DFT results

Sn3O4 (P21/c) by rVV10 -> calculated largest energy gap near the Fermi level 2.066 eV, calculated energy separation between the highest filled and lowest empty states 2.066 eV [measured: Sn3O4 (P21/c): band gap = 2.61 eV (nanostructure, diffuse reflectance)]
CaGeO3 wollastonite (P-1) by DFT (r2SCAN) -> calculated largest energy gap near the Fermi level 4.276 eV, calculated energy separation between the highest filled and lowest empty states 4.276 eV